Simulation summary

Measurements on CdIn2Se4 (P-42m) find a band gap of 1.48 eV (α, indirect, optical absorption).
Task: estimate the HSE06+D3 result for α-cadmium indium selenide.
Answer: calculated E$_{gap}$ 1.9 eV

Experiment gives ZnCN2 (I-42d) a band gap of 4.32 eV (indirect gap).
Q: What does HSE06 hybrid DFT give for zinc cyanamide (P4$_2$/mmc)?
A: The calculated E$_{gap}$ is 3.4 eV.

Q: What does HSE06+D3 give for sodium zinc antimonide (Pnma)?
A: The calculated E$_{gap}$ is 0.8 eV.

Task: estimate the DD-r2SCANH with spin-orbit coupling result for strontium nitride hydride (R-3m).
Answer: calculated E$_{gap}$ 3.3 eV

Task: estimate the HSE06 hybrid DFT result for sodium stannite (C2/c).
Answer: calculated E$_{gap}$ 2.8 eV

Task: estimate the r2SCAN meta-GGA result for PbHgP$_2$Se$_6$ (P-1).
Answer: calculated E$_{gap}$ 1.7 eV

Q: What does r2SCAN meta-GGA give for RbScSi (P4/nmm)?
A: The calculated E$_{gap}$ is 0.9 eV.

Task: estimate the r2SCAN+rVV10 result for KI$_2$Cl (P2/m).
Answer: calculated E$_{gap}$ 1.3 eV

Experimentally, Zr0.5Ti0.5O2 (alloy, Pbcn) has a band gap of 3.65 eV (diffuse reflectance at room temperature).
Task: estimate the r2SCAN meta-GGA result for ordered Zr$_{0.5}$Ti$_{0.5}$O$_2$ (Pc).
Answer: calculated E$_{gap}$ 3.6 eV

Task: estimate the r2SCAN+rVV10 result for RhReAs$_2$Te$_2$ (Pc).
Answer: calculated E$_{gap}$ 0.3 eV

Q: What does DD-RSH-CAM with spin-orbit coupling give for ZnBr3Cl (C2/c)?
A: The calculated E$_{gap}$ is 3.6 eV.

In the lab, Bi2GeTe4 (R-3m) shows a band gap of 0.18 eV.
Task: estimate the HSE06+D3 result for Bi$_2$GeTe$_4$ (R-3m).
Answer: calculated E$_{gap}$ 0.7 eV

Q: What does HSE06 hybrid DFT give for ScSiTe$_3$ (R-3)?
A: The calculated E$_{gap}$ is 1.3 eV.

Task: estimate the r2SCAN meta-GGA result for ZrTi$_2$O$_2$ (Cmmm).
Answer: calculated E$_{gap}$ 0.0 eV

Task: estimate the r2SCAN meta-GGA result for ScAlCO (P6$_3$mc).
Answer: calculated E$_{gap}$ 1.5 eV

Q: What does HSE06 hybrid DFT give for TlAg2GaTe4 (I-4)?
A: The calculated E$_{gap}$ is 0.6 eV.

Q: What does r2SCAN meta-GGA give for LaAu$_3$In$_3$Sn (Pmm2)?
A: The calculated E$_{gap}$ is 0.0 eV.

Task: estimate the r2SCAN meta-GGA result for ScZn₂KTe₄ (C2/m, #12).
Answer: calculated E$_{gap}$ 1.4 eV

Q: What does HSE06 hybrid DFT give for Ba3Ti3O6(BO3)2 (P31m)?
A: The calculated E$_{gap}$ is 4.2 eV.

Task: estimate the r2SCAN meta-GGA result for Li$_2$OsIr$_4$Zn (P-6m2).
Answer: calculated E$_{gap}$ 0.0 eV

Q: What does r2SCAN meta-GGA give for Zr$_5$C$_3$S (P6$_3$mc)?
A: The calculated E$_{gap}$ is 0.0 eV.

Task: estimate the HSE06 hybrid DFT result for AcBO$_3$ (R3m).
Answer: calculated E$_{gap}$ 5.7 eV

Q: What does G0W0 from HSE06 with spin-orbit coupling give for ZnBe$_2$I$_4$Br$_2$ (Ibam) (start: HSE06)?
A: The calculated E$_{gap}$ is 5.6 eV.

As measured, CuRhO2 (R-3m) has an optical gap of 1.9 eV (roughly, at an unstated temperature, by diffuse reflectance, on a powder).
Task: estimate the HSE06 hybrid DFT result for CuRhO$_2$ (P6$_3$/mmc).
Answer: calculated E$_{gap}$ 2.2 eV